Computed values

When CaPtAl2 [R3m] (on the lattice of BaPtAl2) is calculated with HSEsol, the theoretical band gap Eg is 0.0 eV.
We ran PBEsol on Sc4Zn3Al [R-3m] (remark: without LO-TO splitting) and found that its ω_max(Γ) is 298 cm^-1.
When Mg2Zn3S2Se3 [R3m] is calculated with PBEsol, the lowest q = 0 optical phonon frequency ν_opt (minus sign if imaginary) is 35.55 cm^-1.
When InAl3P3As [P3m1] is calculated with HISS, the theoretical band gap Eg is 2.4 eV.
We ran r2SCAN on Ba2GaNbO6 [Fm-3m] (-1.5% biaxial strain in the (111) plane) and found that its theoretical band gap Eg is 3.8 eV.
We ran PET-MAD-S 1.6 (machine-learned potential) on SrPbF6 [Fm-3m] and found that its bulk modulus B0 is 49 GPa.
When LaYMn2Co2P4 [C222] is calculated with LDA, the cell volume per atom is 14 A^3/atom.
When CuCdScS3 [Cm] is calculated with PBEsol, the electron effective mass is 0.33 m0.
When wolframite-type MgWO4 (+3.38% shear strain between [100] and [010]) is calculated with r2SCAN, the ΔE vs. the undeformed cell is 1.730 meV per atom and the τ is 1.526 GPa.
We ran SevenNet-l3i5 (machine-learned potential) on Cu2InGaSe4 [I-42m] and found that its ΔHf is -0.5 eV per atom.
We ran mBEEF on La6Sb3Se2S [C2/m] and found that its cell volume per atom is 31 A^3/atom.
We ran r²SCAN+SOC on Ta2Ge [I4/mcm] and found that its ΔHf is -0.3 eV per atom.
We ran PBEsol+U on NdCuSi [P63/mmc] and found that its cell volume per atom is 20 A^3/atom. When it is measured, the volume is 20.01 Å³/atom (diffraction).
We ran r²SCAN+rVV10 on Ga2SbBi [I-42d] and found that its ΔHf is -0.1 eV per atom.
We ran r2SCAN on CoRh4Ti5 [P4/mmm] and found that its ΔHf is -0.7 eV per atom.
We ran vdW-DF3-opt2 on Nb2Co [I4/mcm] and found that its density of states N(E) averaged over approximately EF ± 0.2 eV is 0.900 states/eV per atom.
We ran r2SCAN on Pd3NaAg2O6 [P2/m] (remark: without LO-TO splitting) and found that its ω_max(Γ) is 594 cm^-1.
We ran r2SCAN on Ta3Mo5 [Fmmm] and found that its cell volume per atom is 16 A^3/atom.
We ran rMS-RPBEl on LaScIn2N4 [Cmmm] and found that its density of states N(E) averaged over approximately EF ± 0.2 eV is 0.070 states/eV per atom.
When ordered HgSe0.5Te0.5 [Pmm2] (on the lattice of Cd2SeTe) is calculated with ωB97X (remark: doubtful: the run may have ended in a false, metastable or unconverged electronic or spin state), the theoretical band gap Eg is 1.4 eV.
When Ca6SeS5 [P-62m] is calculated with HSEsol, the theoretical smallest direct gap is 3.788 eV.
When AgCuCdSnTe4 [I-4] (on the lattice of AgCuZnSnTe4) is calculated with PBEsol (remark: without LO-TO splitting), the ω_max(Γ) is 197 cm^-1.
We ran mBEEF on ordered Hf0.5Zr1.5Cu [P4mm] and found that its density of states N(E) averaged over approximately EF ± 0.2 eV is 0.555 states/eV per atom.
When ordered Mg0.25Cd0.75Se [Pmm2] is calculated with r2SCAN, the lowest q = 0 optical phonon frequency ν_opt (minus sign if imaginary) is 39.46 cm^-1, the average high-frequency dielectric constant is 5.776 and the zero-frequency electronic refractive index (directional average) is 2.403.